* Cd6Se5Te [Cm], +1.5% biaxial strain in the (010) plane: r2SCAN maximum distance from Cd to its first-shell neighbors 2.837 Å, relative change in the (010) interplanar spacing -1.574 %
* Ti2PtNiSi4 [No. 6], +0.8% biaxial strain in the (001) plane: PW91 mean density of states in a window of roughly ±0.2 eV centred on EF 0.376 states/eV per atom
* RuCuAl [F-43m]: PBEsol a-axis lattice constant 5.605 Å, mass density 7.226 g/cm^3, mean nearest-neighbour distance 2.427 Å
* AgAuCd2Bi2 [R3m], +1% biaxial strain in the (0001) plane: SevenNet-l3i5 (machine-learned potential) cell volume per atom 26.3 Å3/atom
* PtS2 [No. 164]: optB88-vdW (remark: doubtful: it relaxed to a cell whose proportions differ from the given one's by over 8%) bulk modulus B0 51 GPa
* spinel CdAl2O4, -0.8% uniaxial strain along [001]: MACE-MPA-0 (machine-learned potential) elastic strain energy 0.183 meV atom⁻¹, applied uniaxial stress (σ > 0 for tension) -0.666 GPa
* KIn2CSb [No. 99], +3% biaxial strain in the (001) plane: r2SCAN a-axis lattice constant 4.742 Å, unit-cell edge length c 6.432 Å, mass density 4.621 g/cm^3, mean nearest-neighbour distance 2.626 Å, minimum first-shell distance around In 2.392 Å, maximum distance from In to its first-shell neighbors 2.392 Å
* MnTe2 [No. 227]: PET-OMat-S (machine-learned potential) cell volume per atom 27.2 Å3/atom [observed: MnTe2 (Pa-3): volume = 27.89 Å³/atom (diffraction)]
* Li2SrTa2S7 [I4/mmm]: r2SCAN (remark: doubtful) mean density of states in a window of roughly ±0.4 eV centred on EF 0.119 states/eV per atom
* Au5PdSn6 [No. 164]: r2SCAN mean density of states in a window of roughly ±0.4 eV centred on EF 0.350 states/eV per atom
* Zn2STe [P3m1]: PBEsol formation energy -0.53 eV/atom
* BiSbSeTe2, sheet: PBE+D3(BJ) computed Eg^dir 1.034 eV
* LaBa2NbO6 [No. 123]: LAK computed electronic band gap 0.00 eV
* Mo12Pt2AgAl [No. 10], -2% biaxial strain in the (010) plane: EAM (force field) cell volume per atom 15.8 Å3/atom
* GeSiO4 [No. 12], at 3 GPa: MACE-MPA-0 (machine-learned potential) cell volume per atom 8.8 Å3/atom
* Al3PAs2 [No. 156], +1.2% biaxial strain in the (0001) plane: PBEsol relative change in the (0001) interplanar spacing -0.642 %
* W2MoS5Se [No. 8], +2% uniaxial strain along [010]: PBE orientationally averaged effective hole mass (harmonic average) 0.634 m_e
* B2NP [No. 156]: GFN1-xTB (tight binding) lowest Γ-point phonon frequency excluding acoustic modes (imaginary reported as negative) 267.0 1/cm
* Sn [No. 221]: SevenNet-l3i5 (machine-learned potential) cell volume per atom 29.5 Å3/atom [observed: Sn (I41/amd): volume = 27.06 Å³/atom (298 K, diffraction)]
* Au2IBr [No. 109]: r2SCAN+D3(BJ)-ATM average electronic part of the relative permittivity 5.083, polarization-averaged long-wavelength refractive index 2.255
* SiC [Imm2], -1.5% biaxial strain in the (001) plane: PBE a-axis lattice constant 3.063 Å, b lattice parameter 15.11 Å, unit-cell edge length c 4.653 Å, mass density 3.092 g/cm^3, mean nearest-neighbour distance 1.765 Å, minimum first-shell distance around C 1.615 Å [observed: unstrained SiC (4-layer polytype, P63mc): density = 3.2 g/cm³ (ceramic, sintered, mixed 4H/6H, powder with 1.69 wt% O)]
* MnZrO3 [No. 148]: PBE maximum local spin moment 4.491 μB
* alpha-quartz SiO2 [No. 152]: Vashishta (force field) Debye temperature from elastic constants 455.4 K [observed: Debye temperature = 572 K (α, calorimetric, from low-temperature specific heat)]
* Cu3HgC [No. 221], +1.2% biaxial strain in the (001) plane: PBE cell volume per atom 13.1 Å3/atom
* rutile (TiO2), at 6 GPa: PBE0 computed Eg^dir 4.113 eV [observed: TiO2 (rutile, P42/mnm) at ambient pressure: smallest direct gap = 3.2 eV]
* WO3 [No. 221]: PBE total energy with respect to the P1 structure -7.14 meV atom⁻¹
* Hg2SSe [No. 156], -3.6% biaxial strain in the (0001) plane: Stillinger-Weber (force field) (remark: without LO-TO splitting) highest-frequency Γ mode without LO–TO splitting 347 1/cm
* Ba2NbTiO6 [No. 123], +1.8% shear strain between [100] and [001]: PET-OMat-S (machine-learned potential) elastic strain energy 1.340 meV atom⁻¹, shear stress τ 1.719 GPa
* TiSn2HfO8 [No. 2]: PW91 orientationally averaged effective hole mass (harmonic average) 1.800 m_e
* W4S5Se3 [No. 156], -2% biaxial strain in the (0001) plane: PBE+D3(BJ) relative change in the (0001) interplanar spacing 0.699 %
* hcp Ni [P63/mmc], spins alternating (0001) planes: PBEsol (remark: doubtful: the average over energy may be far from the value at the Fermi level itself, and can even change the other way) mean density of states in a window of roughly ±0.4 eV centred on EF 2.198 states/eV per atom
* KInP2S7 [C2]: optB88-vdW cell volume per atom 24.7 Å3/atom [observed: volume = 24.74 Å³/atom (diffraction)]